First-principles data

Crystal; Symmetry; Case; Theory; Remark; Result; observed
LaRu2P2; I4/mmm; Sb substituting for P, 1 in 10; MACE-MPA-0 (machine-learned potential); -; substitution energy 1.3 eV; -
CdSe; -; slab cut parallel to the (110) plane, ~8 Å thick; r2SCAN; -; CBM depth below vacuum 4.8 eV; -
TaSiC2; R3m, No. 160; -; RPBE; doubtful: it includes the strain energy of another functional's geometry; E_f 0.1 eV atom⁻¹; -
ordered Ba0.5Sr0.5; Cmmm, No. 65; -; MACE-MPA-0 (machine-learned potential); -; E_f 0.0 eV atom⁻¹; -
MoAlB MAB phase; Cmcm; neutral B vacancy, 30-atom cell; r2SCAN; doubtful: the result may have an error that comes from the set-up or the analysis; average outward displacement of the defect's nearest neighbors -0.075 Å; -
SrSbBr(100) surface; Fdd2, No. 43; film 3.7 angstroms in thickness; PBE; doubtful: it includes the strain energy of another functional's geometry; specific surface energy -0.2 J m⁻²; -
CuBiOTe(100) surface; P4/nmm, No. 129; film 6.1 angstroms in thickness; PBE; doubtful; electronic DOS in a window of about ±0.2 eV centered on the Fermi energy 0.154 states/eV per atom; -
LiAlH4; Cmm2, No. 35; with +0.75% equibiaxial strain applied parallel to (110); vdW-DF; -; "computed largest energy gap near the Fermi level 4.454 eV; computed energy separation between the highest filled and lowest empty states 4.454 eV"; -
ordered Zn0.25Cd0.75O; P-43m, No. 215; -; PBEsol; -; bulk modulus B 114 GPa; -
YCuAs2(100) surface; P4/nmm, No. 129; film 5.8 angstroms in thickness; PBE; doubtful: it includes the strain energy of another functional's geometry; specific surface energy 1.2 J m⁻²; -
Zr2TaC2N; I4/mmm; -; PET-MAD-S 1.6 (machine-learned potential); without LO-TO splitting; highest-frequency Γ mode without LO–TO splitting 561 cm⁻¹; -
TaNbC; P3m1, No. 156; vanadium atom occupying a Nb lattice site, with 11.1% vanadium; PBEsol; -; "lattice parameter along the a axis 3.091 Å; c-axis length 4.914 Å; mean dopant-site bond length (CN = 3) 2.092 Å; relative change in volume per atom -1.198 %"; -
TiNbAl6(010) surface; C2/m, No. 12; film 5.8 angstroms in thickness; r2SCAN; -; computed bandgap energy 0.0 eV; -
NiAs-type SnCu(10-10) surface; -; film 14.1 angstroms in thickness; WC; -; work function 4.3 eV; -
Ge3STe2; Cm; -; HSE06; -; computed bandgap energy 0.7 eV; -
WMoTe4; Pmma; sheet, 2 layers; optB88-vdW; doubtful; hole effective mass (harmonic mean over directions) 0.562 m_e; -
AlGa5P3As3; Cm, No. 8; -; GFN1-xTB (tight binding); -; mean atomic volume 23 Å3/atom; -
PdSeS; Pca21, No. 29; -; vdW-DF-C09; doubtful: it includes the strain energy of another functional's geometry; E_f -0.3 eV atom⁻¹; -
cuprite Cu2O; -; neutral Li at an interstitial site, supercell of 24 atoms; r2SCAN; -; maximum displacement of a host atom from its unrelaxed position 0.889 Å; -
GaAlAs2; Cm; (010) surface, 4.0 Å film; LDA; -; CBM depth below vacuum 3.8 eV; -
LaLuS3(100) surface; P21/m, No. 11; film 20.6 angstroms in thickness; PBE; -; CBM depth below vacuum 3.6 eV; -
Zr3TiGe4Si4; C222; -; r2SCAN+rVV10+SOC; -; electronic DOS in a window of about ±0.4 eV centered on the Fermi energy 0.323 states/eV per atom; -
NbMoN2; Pmm2, No. 25; C atom occupying a N lattice site (next to 2 Mo and 4 Nb), with 25% carbon; LDA; -; electronic DOS in a window of about ±0.4 eV centered on the Fermi energy 0.247 states/eV per atom; -
2H-SiC; P63mc; -; LDA; -; "lattice parameter along the a axis 3.056 Å; c-axis length 5.016 Å"; a = 3.079, c = 5.053 Å (2H wurtzite, single crystal, X-ray diffraction)
V2Mn(0001) surface; P-3m1, No. 164; film 7.8 angstroms in thickness; LDA; doubtful; work function 4.1 eV; -
vacancy-ordered double perovskite Cs2SnI6; -; -; PET-OMat-S (machine-learned potential); -; "G_VRH 2.48 GPa; Young's modulus E in the Hill approximation 6.51 GPa; C11 7.82 GPa; C12 4.75 GPa; C44 3.43 GPa; Voigt-Reuss-Hill Poisson ratio ν_VRH 0.312"; -
BiSbSeTe2; R3m; -; MACE-MPA-0+D3(BJ) (machine-learned potential); -; E_f -0.3 eV atom⁻¹; -
HfTiN2; P4/mmm; Pb substituting for Ti, 1 in 8; PBEsol; doubtful; substitution energy 7.4 eV; -
B1 GaP; -; -; PBE; -; "lattice parameter along the a axis 5.162 Å; density 4.862 g/cm^3; mean nearest-neighbour (NN) spacing 2.581 Å; average distance between P and its 6 nearest neighbours 2.581 Å"; GaP (F-43m): density 4.13 g/cm³ (theoretical density)
zincblende AlP; -; -; PBE0; -; computed bandgap energy 3.1 eV; band gap 2.5 eV
HfNi3(0001) surface; R-3m, No. 166; film 6.3 angstroms in thickness; SevenNet-0 (machine-learned potential); -; specific surface energy 1.9 J m⁻²; -
ZrSn2S6; C2/m; -; PBE+D3(BJ); -; hole effective mass (harmonic mean over directions) 0.515 m_e; -